Task: estimate the DFT (PBEsol) result for SnSc2CdO6 (R3).
Answer: onset of strong absorption (10 per μm) 3.853 eV, reflectance at 589 nm 15.58 %, refractive index at 589 nm 2.304, extinction coefficient at 589 nm 0.000, refractive index at 193 nm 2.006 and extinction coefficient at 193 nm 1.388

Task: estimate the DFT (PBEsol) result for B20 CrSi (uniaxial [110] strain of -4.5%, laterally clamped).
Answer: density of states within about 0.2 eV of the Fermi level 1.007 states/eV per atom, energy relative to the unstrained cell 33.49 meV/atom and uniaxial stress, positive in tension -20.92 GPa

Q: What does DD-r2SCANH give for Li3MoO3Br3 (R3)?
A: The theoretical band gap is 4.29 eV.

Task: estimate the rVV10 result for C10H16O5 (P1) (at p = 2 GPa).
Answer: volume 7.3 Å³/atom
When C10H16O5 (P1) at ambient pressure is measured, the volume is 8.60 Å³/atom (200 K, diffraction).